DFT results

As measured, O3Y2 (Ia-3) has a volume of 15.07 Å³/atom (298 K, diffraction).
Task: estimate the r2SCAN0 result for cubic O3Y2.
Answer: volume per atom 14.8 Å³/atom

Measurements on Al20LaTi2 (Fd-3m) find a = 14.771 Å (298 K, diffraction).
Q: What does GGA-PBEsol give for cubic Al20LaTi2 in Fd-3m, no. 227?
A: The lattice parameter a is 14.642 angstrom.

When Li2MoO4 (R-3) is measured, a = 14.24 Å.
Task: estimate the r2SCAN0 result for Li2MoO4 in R-3.
Answer: lattice parameter a 14.230 angstrom and unit-cell parameter c 9.482 angstrom

When IKO3 (P1) is measured, the optical gap is 4.02 eV (single crystal, 298 K, optical absorption edge).
Task: estimate the r2SCANh result for rhombohedral IKO3.
Answer: calculated energy band gap 3.73 eV

Experiment gives LuRh2 (Fd-3m) a = 7.412 Å (C15 Cu2Mg type).
Q: What does r²SCAN give for C15 LuRh2 in Fd-3m, no. 227?
A: The lattice parameter a is 7.421 angstrom.

Task: estimate the LAK result for orthorhombic CsErTe3Zn in Cmcm, no. 63.
Answer: formation energy from the elements -1.22 eV atom⁻¹

Q: What does r2SCAN+D3 give for La3Si2 in P4/mbm?
A: The volume per atom is 27.7 Å³/atom.

As measured, CoSe2 (Pa-3) has a = 5.866 Å (pyrite).
Q: What does vdW-DF3-opt2 give for cubic CoSe2 in Pa-3?
A: The lattice parameter a is 5.790 angstrom.

Q: What does optB86b-vdW give for PdCrO2 in R-3m (remark: in its own antiferromagnetic order)?
A: The magnetization M is 0.00 μB/atom.

In experiments on ScRu (Pm-3m), a = 3.203 Å (CsCl type).
Q: What does PBE0 give for B2 ScRu in Pm-3m?
A: The lattice parameter a is 3.188 angstrom.

Experimentally, AsSe3Tl3 (R3m) has a band gap of 1.3 eV.
Q: What does HSE give for rhombohedral AsSe3Tl3 in R3m, no. 160?
A: The calculated energy band gap is 1.43 eV.

Task: estimate the HISS result for orthorhombic BaHgS2 in Pmc2_1, no. 26 (on the r2SCAN+rVV10 structure).
Answer: calculated energy band gap 2.32 eV